Calculated properties

crystal; symmetry; system; experiment; method; remark; result
N-phase sodium niobate; -; -; NaNbO3 (Pbcm): smallest direct gap = 4.45 eV (295 K, spectroscopic ellipsometry); HSE06@PBE; -; calculated lowest direct bandgap 4.569 eV
AuPd(110); Pm-3m; film thickness 9.1 Å; -; LDA; doubtful: it includes the strain energy of another functional's geometry; surface energy γ 1.83 J/m^2